1. RbLaSe2 in R-3m: rMGGAC hole effective mass (harmonic mean over directions) 0.730 mₑ
2. molybdenum(VI) fluoride (MoF6) in P-31m: HSE06+D3 (remark: doubtful: two programs disagree under rev-vdW-DF2) atomic volume 15 Å3/atom [measured: MoF6 (Pnma): volume 14.16 Å³/atom (diffraction)]
3. Ni3In2Bi in P6_3/mmc: r2SCAN formation energy from the elements -0.1 eV atom⁻¹
4. In3Al3P2As4 in P3m1: SevenNet-l3i5 (machine-learned potential) C44 24.71 GPa, Poisson's ratio (Voigt–Reuss–Hill average) 0.286, Vickers hardness predicted by an empirical model 4.407 GPa, isotropic aggregate V_P 4.772 km s⁻¹, isotropic aggregate V_S 2.613 km s⁻¹, Debye temperature derived from elastic moduli 294.8 K